Computed values

CaSnN2 (space group I-42d, #122) was studied in RS-DDH, where its calculated Eg equals 2.47 eV. As measured, CaSnN2 (R-3m) has a band gap of 2.3 eV (UV-vis diffuse reflectance).

Within GAM, Ti2Ag (space group I4/mmm, #139) (-1% [100] uniaxial strain) is found to have a calculated Eg of 0.00 eV.

MoIr (space group Cmmm, #65) was studied in HISS+SOC, where its calculated Eg equals 0.00 eV. When MoIr (Pmma) is measured, the band gap is 0 eV (a metal, no gap).

Within r²SCAN, Sr2CAs2ClBr (space group Cm, #8) (ε = -1.5% along [010], all other strain components zero) is found to have a calculated Eg of 1.44 eV.

Within PBEsol+D3(BJ), magnesium metasilicate post-perovskite (+3.38% shear deformation between [010] and [100]) is found to have a calculated Eg of 5.05 eV. In the lab, unstrained MgSiO3 (enstatite, Pbca) shows a band gap of 8.8 eV (300 K, normal-incidence specular reflectance).

Within DD-r2SCANH, Al7P4Sb2As (space group P1) is found to have a calculated Eg of 2.12 eV.

Ni2CuAl2 (space group P3m1) was studied in MS-PBEl, where its calculated Eg equals 0.00 eV.

Ti2Sn (space group Cmmm, #65) was studied in SG4, where its calculated Eg equals 0.00 eV.

Within WC, aluminium orthovanadate (AlVO4) (space group P2/c, #13) (external pressure of 3 GPa) is found to have a calculated Eg of 1.51 eV.

KNa2POS3 (space group Cm, #8) (ε_biax = +3% in the (001) plane) was studied in HSE, where its calculated Eg equals 4.34 eV.

TiZr3 (space group Pm-3m, #221) was studied in vdW-DF3-opt1, where its calculated Eg equals 0.00 eV. Experimentally, Ti0.25Zr0.75 (alloy, α (hcp), P63/mmc) has a band gap of 0 eV (a metal, no gap).

Sr2Al3Ga5S14 (space group P1, #1) was studied in GGA-PBEsol, where its calculated Eg equals 1.97 eV.